First-principles data

With r2SCAN+rVV10, we obtain for a sheet of PtS2 (space group P-3m1) (4 layers) a mean electron mass of 0.40 m_e.
Calculations on MgGeO3 (space group #12) with PBEsol yield a mean electron mass of 0.34 m_e.
With GLLB-SC, we obtain for CdCl2 (space group #166) a mean electron mass of 0.43 m_e.
Calculations on MoW2O9 (space group #65) with r²SCAN (remark: doubtful) yield a mean electron mass of 0.26 m_e.
With PBE+D3(BJ), we obtain for S (space group #154) a mean electron mass of 1.26 m_e.
With PBEsol, we obtain for Al8As3PSb4 (space group #160) a mean electron mass of 0.11 m_e.
With PBEsol, we obtain for YInSc5N7 (space group #8) a mean electron mass of 0.30 m_e.
With PBE, we obtain for K2Na2H4Se3S (space group #8) a mean electron mass of 0.34 m_e.
As measured, MoSe2 (1H monolayer, P63/mmc) has an electron mass of 0.8 m_e (monolayer, temperature dependence of Shubnikov-de Haas oscillation amplitude). With GLLB-SC, we obtain for 3R-MoSe2 a mean electron mass of 0.56 m_e.
Calculations on YInGeSiO7 (space group #1) with PBE yield a mean electron mass of 0.40 m_e.
Calculations on HfPbSi4N8 (space group #160) with PBEsol yield a mean electron mass of 0.24 m_e.
Calculations on Sc4Au4Sn3Ge (space group #215) with SCAN yield a mean electron mass of 0.58 m_e.
Calculations on AuBr (space group P42/ncm) with MS2 yield a mean electron mass of 0.80 m_e.
Calculations on Zr3SnC4 (space group P-43m) with PBE yield a mean electron mass of 0.29 m_e.
With PBE+D3, we obtain for an isolated sheet of ordered Sb2S1.5Se1.5 (space group #10) (1 monolayer) a mean electron mass of 0.15 m_e.
With r²SCAN, we obtain for an isolated sheet of beta-ZrNCl (1 monolayer) a mean electron mass of 0.54 m_e.
Calculations on Hf2TiSi3C6 (space group P31m) with vdW-DF-cx yield a mean electron mass of 0.33 m_e.
In experiments on SiO2 (amorphous), the electron mass is 0.5 m_e (film, tunnelling effective mass, thermally grown thin oxide, Fowler-Nordheim tunnelling). With r²SCAN, we obtain for β-quartz SiO2 a mean electron mass of 0.52 m_e.
Calculations on a sheet of WMoO6 (space group Pm) (1 layer) with LDA yield a mean electron mass of 0.47 m_e.
Calculations on CsAuI2Cl (space group #139) with r²SCAN yield a mean electron mass of 0.14 m_e.
With PBEsol, we obtain for HfWN2O2 (space group C2/m) (remark: doubtful: the differences between the cells may be largely numerical noise or rounding) a mean electron mass of 0.66 m_e.
With PBE, we obtain for Ba2ZnBiSb (space group #46) (remark: doubtful: the gap is so narrow that the bands may be inverted) a mean electron mass of 0.61 m_e.
With PBEsol, we obtain for Li2Ga2Te3Se (space group Fmm2) a mean electron mass of 0.19 m_e.
With PBEsol, we obtain for MgCdS2O8 (space group #38) a mean electron mass of 0.48 m_e.
Calculations on Zn2SnSiO6 (space group #146) with RPBE yield a mean electron mass of 0.27 m_e.
With PBEsol, we obtain for Ba3SnO5 (space group #140) a mean electron mass of 0.42 m_e.
With PBEsol, we obtain for ZnGeHf2O6 (space group #146) a mean electron mass of 0.69 m_e.
Calculations on ordered Mo0.75W0.25O3 (space group #1) with PBE+rVV10L+U yield a mean electron mass of 0.82 m_e.
Calculations on Lu2ScTaO7 (space group #40) with PBE yield a mean electron mass of 1.19 m_e.
With LDA, we obtain for K4Li2AsP (space group #38) a mean electron mass of 0.18 m_e.
With r²SCAN, we obtain for YInO3 (space group #6) a mean electron mass of 0.35 m_e.
With PBEsol, we obtain for α-PbO2-type GeO2 a mean electron mass of 0.22 m_e.